* MoNi3 (001) (Pmmn, #59), film thickness 8.8 Å: GGA-PBEsol E_surf 3.1 J/m^2
* FeIr2Pd (R3m, #160): HISS electronic DOS in a window of about ±0.2 eV centered on the Fermi energy 0.423 states/eV per atom, spin polarization ratio near the Fermi energy -32.64 %, maximum atom-resolved spin moment 3.559 Bohr magnetons
* Ti4ZnInN2 (P-6m2, #187), neutral Zn on the In site (Zn_In), 32-atom supercell, referenced to the pure elements: GGA-PBEsol defect formation energy 0.1 eV
* SrCaSi4 (I-4m2, #119): r²SCAN electronic DOS in a window of about ±0.4 eV centered on the Fermi energy 0.269 states/eV per atom
* SrCaScAgTe4 (P2/m, #10): DFT-LDA calculated band gap 0.2 eV
* Sr4MnRe3Si4 (I-42m, #121): GGA-PBEsol (remark: not the ground state) enthalpy of mixing ΔH_mix from the P4/nmm end members SrMnSi and SrReSi -12.21 meV per atom, Voigt-Reuss-Hill Poisson ratio ν_VRH 0.201, polycrystalline longitudinal sound velocity 3.183 km s⁻¹, transverse sound velocity vt of the polycrystalline aggregate 1.948 km s⁻¹, Debye temperature derived from elastic moduli 224.7 K
* Ta7Rh6 (10-11) (R-3m, #166), film thickness 13.3 Å: r²SCAN electronic DOS in a window of about ±0.2 eV centered on the Fermi energy 0.992 states/eV per atom
* Sc6WSb2 (P31m, #157), Zr dopant on a Sc site (Zr_Sc) (11-fold site), substituted fraction x = 1/18: GGA-PBEsol substitution energy 0.3 eV
* Ti4CSb2 (001) (I4/mmm, #139), film thickness 7.0 Å: r2SCAN+SOC E_surf 0.7 J/m^2
* Mo2P3As (Cm): GGA-PBEsol formation energy from the elements -0.6 eV per atom
* Li5Cu (Amm2, #38): HSE electronic DOS in a window of about ±0.4 eV centered on the Fermi energy 0.332 states/eV per atom
* Sn2Ge2BSi7 (P1), middle pair: r2SCAN-L calculated energy gap between occupied and unoccupied states 0.000 eV
* Li3Ba2NbN4 (001) (C2/c, #15), film thickness 19.1 Å: GGA-PBEsol calculated band gap 1.8 eV
* wurtzite GaP (P63mc), Ni substituting for Ga, 1 in 18: r2SCAN+rVV10 (remark: doubtful: the moment doesn't fit the electron count, so bands are partly filled on this k-mesh) cell spin magnetic moment 2.249 Bohr magnetons, maximum atom-resolved spin moment 1.103 Bohr magnetons
* HfGeO4 (I4_1/a, #88), Cu dopant on a Hf site (Cu_Hf), substituted fraction x = 1/8: r²SCAN a 4.842 Å, cell parameter along the c axis 10.58 Å, mean dopant–neighbour distance over the 8 closest atoms 2.243 Å, atomic volume change ΔΩ/Ω0 0.028 %
* MgZnRhO4 (Imma, #74), Ir dopant on a Rh site (Ir_Rh), substituted fraction x = 1/4: HSE electronic DOS in a window of about ±0.4 eV centered on the Fermi energy 0.024 states/eV per atom, spin polarization ratio near the Fermi energy -38.24 %, cell spin magnetic moment 4 Bohr magnetons, maximum atom-resolved spin moment 1.030 Bohr magnetons
* Hf4CN (I4_1md, #109): r²SCAN a 7.586 Å, cell parameter along the c axis 6.597 Å
* Lu4Te3S3O (C2, #5): r²SCAN lowest photon energy hν with α ≥ 10 μm⁻¹ 1.877 eV, optical reflectance for 589 nm light 34.26 %, RI at 589 nm 3.452, absorption index k at 589 nm 1.089, RI at 193 nm 2.083, absorption index k at 193 nm 1.882
* CoPtNi2 (100) (I4/mmm, #139), film thickness 3.6 Å: PBEsol+SOC net spin moment 0.9 μB per atom
* 4H hexagonal Ag (11-20), film thickness 7.2 Å: r2SCAN+D3(BJ) calculated band gap 0.0 eV; vs expt.: bulk Ag (Fm-3m): band gap 0 eV (a metal, no gap)
* Sr2Ir4InGe3 (C222, #21), Cu dopant on a Ge site (Cu_Ge) (4-fold site), substituted fraction x = 1/9: HSE electronic DOS in a window of about ±0.4 eV centered on the Fermi energy 0.309 states/eV per atom
* Ag3AsSe4 (100) (Pmn2_1, #31), film thickness 11.9 Å: DFT-LDA electron affinity χ 4.6 eV
* Sr4Cu3Ga (Pmm2, #25): MS-PBEl electronic DOS in a window of about ±0.4 eV centered on the Fermi energy 0.664 states/eV per atom
* CaNbBi2O8 (Cmmm, #65): r²SCAN volume per atom 14 A^3/atom
* monoclinic Ba2BiTaO6, P dopant on an O site (P_O) (4-fold site), substituted fraction x = 1/18: r²SCAN cell spin magnetic moment 1 Bohr magnetons, maximum atom-resolved spin moment 0.549 Bohr magnetons
* Mg5Zr2Ta2 (Immm, #71): PET-OMAD-S (machine-learned potential) formation energy from the elements 0.1 eV per atom
* InBiTe2 (Cm, #8): GGA-PBEsol volume per atom 33 A^3/atom
* Ba2SrMnS5O (I4mm, #107): PBEsol+DMFT calculated band gap 0.0 eV
* YZr2Ga, (110)-oriented slab, ≈8-Å-thick layer with the outermost Zr substituted by Ti, indices in the ordered crystal's lattice basis: GGA-PBEsol E_vac − EF 3.3 eV
* FeCoNi4 (Pm, #6): GGA-PBEsol net spin moment 1.1 μB per atom
* Sr3In8Sn3 (C2/m, #12), neutral Sn vacancy (V_Sn) (10-fold site), 28-atom supercell, referenced to the pure elements: rev-vdW-DF2 (remark: doubtful: it includes the strain energy of another functional's geometry) defect formation energy -0.1 eV
* MgCu5 (C2/m, #12): WC calculated band gap 0.0 eV